Benchmark for BaPdSi (P213)

Lattice constant a: calculated: r²SCAN 6.703 Å | experiment: 6.666 Å (powder X-ray diffraction); 6.662 Å